First-principles data

## CdMnFeO4 (cadmium manganese iron oxide) [Pnma]
PBE+U results
length of lattice vector a: 9.449 Å
b lattice parameter: 3.073 Å
cell parameter along the c axis: 10.61 Å

## YNbO4 (yttrium orthoniobate) [P-4m2], at 4 GPa
MACE-MPA-0 (machine-learned potential) results
average volume per atom: 12 Å³ per atom
expt.: YNbO4 (C2/c) at ambient pressure: volume = 12.36 Å³/atom (diffraction)

## HfW2Mo3N6 [P-3m1], +2.25% biaxial strain in the (11-20) plane
PET-OMAD-S (machine-learned potential) results
average volume per atom: 10 Å³ per atom

## B20 osmium monosilicide
PBEsol results
formation energy: -0.4 eV atom⁻¹
expt.: formation enthalpy = -65.2 kJ/mol (298 K)

## tetragonal tungstic oxide [P4/ncc], -3% biaxial strain in the (100) plane
PBE results
average volume per atom: 13 Å³ per atom
expt.: unstrained WO3 (P4/ncc): volume = 13.74 Å³/atom (diffraction)

## ZnCuO2 [P4mm]
PBEsol results
average vF: 5.231 10⁵ m/s

## 3R-LaCuO2
PBEsol results
computed minimum direct energy gap: 2.419 eV

## Cd4S3Se [P3m1]
PBE results
remark: without LO-TO splitting
highest Γ-point phonon frequency: 277 1/cm

## Al4NP2As [R3m]
MACE-MPA-0 (machine-learned potential) results
minimum optical phonon frequency ω_min at the Γ point (imaginary modes negative): 64.27 1/cm

## ordered Mo0.25W0.75S2 [Imm2], -3% biaxial strain in the (010) plane
r2SCAN+rVV10 results
computed energy gap: 1.2 eV
expt.: Mo0.25W0.75S2 (alloy, P63/mmc): band gap = 2.27 eV (1 layer, 300 K, scanning tunnelling spectroscopy)

## B1 strontium monotelluride, +1.6% biaxial strain in the (001) plane
PBEsol results
average volume per atom: 37 Å³ per atom

## VMo3Ge4Si4 [Imm2], +1.2% biaxial strain in the (001) plane
SevenNet-0 (machine-learned potential) results
average volume per atom: 15 Å³ per atom

## ordered W0.75Mo0.25Se2 [P-6m2], +0.5% biaxial strain in the (0001) plane
PBEsol results
average electron effective mass: 0.49 m_0

## bcc niobium metal
PET-OMat-S (machine-learned potential) results
average volume per atom: 18 Å³ per atom
expt.: volume = 17.98 Å³/atom (diffraction)

## Cu6AuSn intermetallic [P4/mmm]
r2SCAN results
DOS near EF (about ±0.2 eV): 0.301 states/eV per atom

## SnO2 (stannic oxide) [P3221]
r2SCAN results
computed energy gap: 2.3 eV
expt.: SnO2 (P42/mnm): band gap = 3.54 eV

## BAlSb2 [R3m], +1% biaxial strain in the (0001) plane
PBE results
average volume per atom: 25 Å³ per atom

## AuInSn intermetallic [Amm2], +2% uniaxial strain along [001]
LDA results
DOS near EF (about ±0.4 eV): 0.391 states/eV per atom

## Ti2Ga intermetallic [P63/mmc], at 5 GPa
LDA results
minimum optical phonon frequency ω_min at the Γ point (imaginary modes negative): 110.6 1/cm

## ordered AlP0.5As0.5 [P-4m2], on the lattice of Ga2PAs
PBE results
G_Hill: 43.33 GPa
polycrystalline Young's modulus (Hill): 108.7 GPa
C11: 139.8 GPa
C12: 27.81 GPa
C13: 53.61 GPa

## MgZnO2 [P3m1], at 1.5 GPa
PBEsol+U results
average volume per atom: 12 Å³ per atom

## Sn2C3Si3 [Cm], +2.25% uniaxial strain along [001]
PBEsol results
computed energy gap: 0.0 eV

## SrHfC4 (strontium hafnium carbide) [C2/m]
r2SCAN results
N(EF): 0.223 states/eV per atom

## Rb3CsCl3I [Pm-3m]
LDA results
computed minimum direct energy gap: 4.387 eV